Simulation summary

r2SCAN predicts that SrP₂Se₆ in P1̄ has a calculated direct band gap of 0.95 eV.
HSE06 predicts that CsCaCl₃F₁₈ in P3 has a calculated direct band gap of 4.73 eV.
HSE06 predicts that Mg₃VO₄ in Cmm2 has a calculated direct band gap of 3.14 eV.
HSE06 gives double perovskite Ba₂MgMoO₆ a calculated direct band gap of 3.50 eV. In experiments on it, the band gap is 2.7 eV (powder, diffuse reflectance).